When the (100) surface of NaNO2 (space group Imm2) (5.3 Å film) is calculated with DFT-PBEsol, the theoretical minimum direct band gap is 2.327 eV. Experimentally, bulk NaNO2 (Imm2) has an optical gap of 3.22 eV (77 K, optical absorption onset).
When the (11-20) facet of 2H-AgCoO2 (space group P6_3/mmc, no. 194) (5.8 Å slab) is calculated with DFT-PBE (remark: doubtful: the gap is so narrow that the bands may be crossed or inverted), the theoretical minimum direct band gap is 0.198 eV.
When the (11-20) facet of CuPt-ordered InAlP2 (4.0 Å slab) is calculated with PBE+D3(BJ), the theoretical minimum direct band gap is 2.158 eV. Experiment gives In0.5Al0.5P (zincblende random alloy, F-43m) a smallest direct gap of 2.6 eV (film, low-temperature optical absorption).
When a 2D sheet of rhombohedral CdI2 (space group R-3m, no. 166) (1 ML) is calculated with PBE+D3(BJ), the theoretical minimum direct band gap is 2.657 eV. As measured, CdI2 (P63mc) has a smallest direct gap of 3.8 eV (at an unstated temperature, by optical reflectivity, on a single crystal).
We ran DFT-PBEsol on the (100) facet of tetragonal Li2MgZrO4 (space group I-4m2, no. 119) (6.3 Å slab) and found that its theoretical minimum direct band gap is 2.922 eV.
When the (100) facet of orthorhombic InAlN2 (space group Pna2_1, no. 33) (14.4 Å slab) is calculated with HSE06@PBE, the theoretical minimum direct band gap is 2.168 eV. As measured, Al0.5In0.5N (alloy, wurtzite, P63mc) has an optical gap of 2.56 eV (film, sputtered on sapphire, degenerate n-type 10^20-10^21 cm-3, Burstein-Moss shifted).
We ran DFT-r2SCAN on a 2D sheet of rhombohedral GeBiSbTe4 (space group R3m, no. 160) (2L) and found that its theoretical minimum direct band gap is 0.597 eV. Experimentally, bulk GeBiSbTe4 (trigonal, R-3m) has a band gap of 0.2 eV.
We ran HSEsol on monoclinic W4S3O5 (space group Cm, no. 8) and found that its theoretical minimum direct band gap is 2.010 eV.
When the (111) surface of diamond cubic Si (space group Fd-3m) (12.5 Å film, hydrogen-capped) is calculated with PBE0@PBE, the theoretical minimum direct band gap is 3.114 eV. Experimentally, bulk Si (Fd-3m) has a smallest direct gap of 3.48 eV.
When the (010) facet of monoclinic Sc2TiSiO7 (space group Cm, no. 8) (12.9 Å slab) is calculated with DFT-PBE, the theoretical minimum direct band gap is 3.915 eV.
When the (001) facet of orthorhombic CdAs (space group Pbca, no. 61) (8.0 Å slab) is calculated with DFT-HSE06, the theoretical minimum direct band gap is 1.490 eV.
We ran PBE0@PBE on orthorhombic GaB2As3 (space group Imm2, no. 44) and found that its theoretical minimum direct band gap is 2.198 eV.
When the (100) surface of ZrTiO4 (space group I-4m2) (7.8 Å film) is calculated with HSEsol, the theoretical minimum direct band gap is 4.772 eV. Experiment gives bulk ZrTiO4 (alloy, Pbcn) a band gap of 3.65 eV (diffuse reflectance at room temperature).
When the (11-20) facet of rhombohedral KO3Br (space group R3m, no. 160) (12.1 Å slab) is calculated with PBE+D3(BJ), the theoretical minimum direct band gap is 4.131 eV.
We ran PBE0@PBE on the (11-20) facet of CuPt-ordered Ga2PAs (space group R3m, no. 160) (5.9 Å slab) and found that its theoretical minimum direct band gap is 1.845 eV. As measured, GaP0.5As0.5 (alloy, F-43m) has a smallest direct gap of 2.04 eV (polycrystal, 1e+17 carriers per cm³, 300 K, electroreflectance).
We ran DFT-PBE on the (110) facet of B3 AlAs (6.1 Å slab) and found that its theoretical minimum direct band gap is 0.594 eV. Experimentally, bulk AlAs (zinc blende, F-43m) has a smallest direct gap of 3.03 eV (300 K).
We ran PBE0@PBE on the (11-20) facet of rhombohedral Al2CS (space group R3m, no. 160) (3.5 Å slab) and found that its theoretical minimum direct band gap is 3.365 eV.
We ran HSEsol on CuPt-ordered In2PAs and found that its theoretical minimum direct band gap is 0.531 eV.
We ran HSE06@PBE on a 2D sheet of rhombohedral CdCl2 (space group R-3m, no. 166) (3L) and found that its theoretical minimum direct band gap is 4.941 eV. Experimentally, bulk CdCl2 (R-3m) has a band gap of 6.4 eV (single crystal, near-normal-incidence reflectance).
We ran HSE06@PBE on orthorhombic Au2O3 (space group Fdd2, no. 43) and found that its theoretical minimum direct band gap is 2.804 eV.
When Ge2SeTe (space group Cm) is calculated with DFT (LDA), the theoretical minimum direct band gap is 0.645 eV.
We ran PBE+D3 on the (11-20) facet of trigonal MgCdZnTe3 (space group P3m1, no. 156) (6.8 Å slab) and found that its theoretical minimum direct band gap is 1.816 eV.
When a 2D sheet of hexagonal WSeTe (space group P6_3mc, no. 186) (3L) is calculated with HSE06@PBE (remark: doubtful: the step to a band edge, which was taken from another method's bands, may not hold here), the theoretical minimum direct band gap is 0.720 eV.
When a (001)-cut slab of SiO2 (~7 Å thick, outermost O replaced by Se) is calculated with HSE06@PBE, the theoretical minimum direct band gap is 3.583 eV.